Calculated properties

Task: estimate the DD-RSH-CAM result for Ag substituting for Zn in wurtzite ZnSe (P63mc) (1 in 18).
Answer: theoretical widest DOS gap near the Fermi level E$_{F}$ 2.187 eV and maximum local spin moment 0.111 μB
In the lab, undoped ZnSe (wurtzite, P63mc) shows a band gap of 2.8 eV.

Task: estimate the PBEsol result for La substituting for U in uranium nitride chloride (P4/nmm, tetragonal) (1 in 8).
Answer: lattice constant a 3.833 Å, unit cell dimension c 7.038 Å, doped-site bond distance d$_{avg}$, averaged over the 4 nearest neighbours 2.450 Å and change in average atomic volume 1.947 %

Task: estimate the B3LYP result for HfTiGe2O8 (P2).
Answer: theoretical widest DOS gap near the Fermi level E$_{F}$ 4.592 eV and theoretical energy gap between occupied and unoccupied states 4.592 eV

Q: What does TM give for a neutral B interstitial in RuRh2Al3 (P4/mmm) (24-atom cell, from the pure elements) (remark: doubtful: it includes the strain energy of another functional's geometry)?
A: The defect formation enthalpy ΔH$_{f}$ is 2.15 eV.

Task: estimate the BEEF-vdW result for Cl substituting for Te in 1T-titanium ditelluride (P-3m1, trigonal) (1 in 18).
Answer: near-Fermi-level density of states (DOS, window half-width ≈ 0.4 eV) 0.583 states/eV per atom

Q: What does HSE06 give for As2 Sc3 Te1 (C2/m, monoclinic)?
A: The volume is 21.9 Å³/atom.

Q: What does PBEsol give for Ir1 Mn2 Pt1 Sn2 (P-4m2, tetragonal)?
A: The near-Fermi-level density of states (DOS, window half-width ≈ 0.4 eV) is 0.752 states/eV per atom, the spin polarisation near the Fermi level is -21.81 %, the Hill shear modulus is 29.76 GPa, the modulus of elasticity (Hill average) is 82.60 GPa, the maximum local spin moment is 3.545 μB and the Voigt-Reuss-Hill Poisson ratio ν$_{VRH}$ is 0.388.
In experiments on MnPt0.5Ir0.5Sn (alloy, cubic half-Heusler, F-43m), the ordered moment is 3.17 μB (for Mn, 2 K, powder neutron diffraction).

Q: What does optPBE-vdW give for a (100)-oriented film of Ag2 Ba1 Ge2 (about 9 Å thick, with Au for the outermost Ag)?
A: The vacuum work function is 4.00 eV.

Task: estimate the HSEsol+SOC result for the (110) facet of Mo2 Nb1 Ta1 (P4/mmm, tetragonal) (4.5 Å film) (remark: doubtful: it includes the strain energy of another functional's geometry).
Answer: surface energy σ 3.18 J/m2

Q: What does rev-vdW-DF2 give for Au1 Ba2 Cu1 (Amm2, orthorhombic)?
A: The near-Fermi-level density of states (DOS, window half-width ≈ 0.4 eV) is 0.672 states/eV per atom.

Q: What does r²SCAN+D3(BJ) give for strontium orthosilicate (P2$_{1}$/m, monoclinic) (remark: doubtful)?
A: The harmonic mean of the directional hole effective masses is 3.297 mₑ.

Q: What does LDA give for the (11-20) facet of Au1 Pd1 Sb1 Sn1 (P3m1, trigonal) (4.2 Å film)?
A: The vacuum work function is 4.38 eV.

Task: estimate the MACE-MPA-0 (machine-learned potential) result for Ga substituting for Ge (site 1 of 3) in Ge5 Ni2 Pt3 Ti5 (C2, monoclinic) (1 in 10).
Answer: substitutional energy 0.28 eV

Task: estimate the HSE06 result for the (110) facet of Al2 Cu1 Pt2 Ti1 (P2/m, monoclinic) (11.3 Å film) (remark: doubtful: it includes the strain energy of another functional's geometry).
Answer: surface energy σ 0.69 J/m2

Task: estimate the PBEsol result for Te4 Zr5 (I4/m, tetragonal).
Answer: volume 24.3 Å³/atom
Experimentally, it has a volume of 24.74 Å³/atom (293 K, diffraction).

Q: What does HSE06 give for the (100) facet of Nb8 Ta1 (I4/mmm, tetragonal) (9.8 Å film)?
A: The near-Fermi-level density of states (DOS, window half-width ≈ 0.2 eV) is 0.640 states/eV per atom.

Q: What does optPBE-vdW give for the (100) surface of SnTe5 (P2/m) (16.4 Å film)?
A: The vacuum work function is 5.26 eV.

Q: What does r2SCAN give for Hf substituting for Sc in Ir3 Ru1 Sc4 (I4/mmm, tetragonal) (1 in 16)?
A: The near-Fermi-level density of states (DOS, window half-width ≈ 0.4 eV) is 0.245 states/eV per atom.

Task: estimate the HSE12s result for the (11-20) facet of Ba1 Cl1 N1 Sr1 (R3m, rhombohedral) (7.9 Å film) (remark: doubtful: it includes the strain energy of another functional's geometry).
Answer: surface energy σ 0.52 J/m2

Task: estimate the PBEsol result for Pt substituting for Zn in chalcopyrite ZnSnAs2 (I-42d) (1 in 8) (remark: doubtful).
Answer: substitutional energy 0.64 eV

Q: What does r2SCAN give for the (100) facet of Au3 Cu4 Rh1 (C2/m, monoclinic) (8.0 Å film)?
A: The surface energy σ is 1.54 J/m2.

Task: estimate the r²SCAN+rVV10 result for the (100) surface of CoPdSi (P4/nmm) (3.5 Å film).
Answer: magnetic moment 0.51 μB per atom

Task: estimate the PBEsol result for Co5 Ni1 Rh2 (R3m, rhombohedral).
Answer: volume 11.4 Å³/atom

Q: What does PBEsol give for the (100) surface of YAu2Ga2 (I4/mmm) (4.0 Å film)?
A: The surface energy σ is 1.21 J/m2.

Task: estimate the r²SCAN+SOC result for a neutral Al vacancy in Zr6InAl (Pm-3) (32-atom cell).
Answer: near-Fermi-level density of states (DOS, window half-width ≈ 0.4 eV) 1.099 states/eV per atom

Task: estimate the r2SCAN result for Pd1 Si1 Sr1 (P2$_{1}$3, cubic).
Answer: near-Fermi-level density of states (DOS, window half-width ≈ 0.4 eV) 0.286 states/eV per atom

Task: estimate the r²SCAN+SOC result for K substituting for Ti in Ti3Sn (Pm-3m) (1 in 24).
Answer: substitutional energy 3.69 eV

Q: What does r2SCAN give for the (100) facet of I5 Na4 Rb1 (C2/m, monoclinic) (13.4 Å film)?
A: The ionization potential (IP) is 6.13 eV.

Task: estimate the PET-OMAD-S (machine-learned potential) result for a neutral Pb vacancy (site 4 of 4) in Pb4 Se3 Sn2 Te3 (P1, triclinic) (24-atom cell, from the pure elements).
Answer: defect formation enthalpy ΔH$_{f}$ 1.22 eV

Q: What does PBEsol give for Fe3 Ni2 Pd2 Pt2 (Cm, monoclinic)?
A: The volume is 12.9 Å³/atom.

Q: What does r²SCAN+D3(BJ) give for As1 Se2 (C2/m, monoclinic)?
A: The ΔE$_{f}$ is -0.07 eV atom⁻¹.

Task: estimate the PBEsol result for the (11-20) surface of KUF6 (R-3) (3.8 Å film).
Answer: ionization potential (IP) 5.55 eV